DFT results

compound  symmetry  case  theory  remark  result  experimental value
SrSc2ZrO6  P4/mmm, #123  -  MACE-MPA-0 (machine-learned potential)  -  formation energy from the elements -3.00 eV atom⁻¹  -
Pb3Al  P-6m2  -  DFT-PBE  -  volume 28.8 A^3/atom  -
MnFe2Co2  Fmmm  -  MACE-MPA-0 (machine-learned potential)  doubtful: it relaxed to a cell whose proportions differ from the given one's by over 8%  volume 11.4 A^3/atom  -
CoNiGeSi  P21  +1.2% uniaxial strain along [100]  PET-OMat-S (machine-learned potential)  -  elastic strain energy 0.807 meV atom⁻¹; σ_uniaxial (tensile > 0) 1.769 GPa  -
BiSbO4  Cmmm, #65  at a pressure of 4 GPa  DFT-PBEsol  -  volume 13.9 A^3/atom  BiSbO4 (C2/c) at ambient pressure: volume 12.86 Å³/atom (293 K, diffraction)
H2MnFeO4  Pmc21  at 4 GPa  WC  -  DOS within ~0.4 eV of EF 0.304 states/eV per atom; spin polarization around the Fermi energy -95.10 %; max. atomic spin moment ms 3.669 μB  -
Ru2CoNiAl4  R-3m, #166  -  DFT-PBEsol  doubtful: it includes the strain energy of another functional's geometry  formation energy from the elements -0.66 eV atom⁻¹  -
HfZr4O10  I4/m  -  DFT (LDA)  -  calculated lowest direct band-gap energy E_dir 3.567 eV  -